Computed values

trigonal In4Se3S in P3m1, #156
functional: PBE+D3(BJ)
remark: without LO-TO splitting
maximum zone-center phonon frequency (no LO-TO splitting): 258 cm^-1

InMnF4 in P-43m
functional: DFT-PBE
remark: not the ground state
electronic density of states near the Fermi level (within about 0.2 eV): 0.193 states/eV per atom
electron spin polarization in an energy window around E_F: -50.06 %
maximum site-projected spin moment: 4.261 μB

zinc-blende CdS in F-43m, #216, at 4 GPa
functional: Stillinger-Weber (force field)
V/N: 23.4 A^3/atom
measured: CdS (F-43m) at ambient pressure: volume = 24.81 Å³/atom (diffraction)

HgGeO3 in R32
functional: PBE+D3
remark: doubtful
electronic density of states near the Fermi level (within about 0.2 eV): 0.050 states/eV per atom